formula	symmetry	case	method	remark	result	measured
Al1 N2 Sc1	C2/m	neutral antisite aluminum on the scandium sublattice (site 1 of 2), supercell of 24 atoms	r2SCAN	-	average outward breathing displacement of the defect's nearest neighbours -0.069 angstrom; maximum host-atom displacement 0.085 angstrom	-
(100) As3 Ga3 In2 N2 surface	Imm2	film thickness 7.8 Å	rSCAN	-	work function 4.8 eV	-
Cu2 Ga1 O4 Sc1	P-3m1	-	PBE0	-	calculated widest band gap in the vicinity of the Fermi level 3.281 eV; calculated gap between the highest occupied and lowest unoccupied levels 3.281 eV	-
(0001) α-quartz BeF2 surface	P3121	film thickness 8.7 Å	HSE06@PBE	-	calculated VBM–CBM gap 9.4 eV	-
Al1 Au1 Fe1 Mn1	F-43m	-	PBEsol	-	mean density of states in a window of roughly ±0.4 eV centred on EF 0.556 states/eV per atom; spin polarization ratio near the Fermi energy 16.36 %; maximum local spin moment 3.091 μB	-
Nb1 O8 Ta1 Y2	P2	substitutional nitrogen impurity at the oxygen site (site 3 of 4), 6.25% N doping	PBEsol	-	total spin magnetic moment of the cell 1 μB; maximum local spin moment 0.453 μB	-
Ge1 Si1	P-3m1	neutral silicon-site vacancy (next to 3 Ge and 1 Si), biaxially strained by -1.2% in the (0001) plane, supercell of 32 atoms, silicon-rich	MACE-MPA-0 (machine-learned potential)	-	formation enthalpy 2.1 eV	-
C1 Ge1 Si2	P3m1	-	LDA	-	mean density of states in a window of roughly ±0.2 eV centred on EF 0.238 states/eV per atom	-
Cr1 Se4 Ta3 Te4	-	two-dimensional (2D) nanosheet	r2SCAN	not the ground state; doubtful: it includes the strain energy of another functional's geometry	E_f -0.6 eV atom⁻¹	-
TiNbCo4	F-43m	neutral Nb-on-Co antisite, 24-atom cell, from the pure elements	PBEsol	-	formation enthalpy 0.9 eV	-
(001) cubic CoSe2 surface	-	film thickness 5.8 Å	r2SCAN	-	maximum local spin moment 1.077 μB	-
Mg1 O2 Zn1	R-3m	neutral antisite magnesium on the zinc sublattice, supercell of 52 atoms	PBEsol	-	calculated widest band gap in the vicinity of the Fermi level 2.676 eV; calculated gap between the highest occupied and lowest unoccupied levels 2.676 eV	Mg0.5Zn0.5O (alloy): band gap = 4.5 eV (film)
(010) Hg3 Se1 Te4 Zn2 surface	Cm	film thickness 6.7 Å	r2SCAN	-	electron affinity χ 4.1 eV	-
(110) zinc blende InP surface	-	film thickness 8.4 Å	HSE06@PBE	-	electron affinity χ 3.8 eV	electron affinity = 4.4 eV ((110) face, derived from the photoelectric threshold)
Al2 As1 Ca1 Ga1	P3m1	-	PBE	-	mean density of states in a window of roughly ±0.2 eV centred on EF 0.225 states/eV per atom	-
ScAlO3	R32	-	LDA	-	E_f -3.8 eV atom⁻¹	-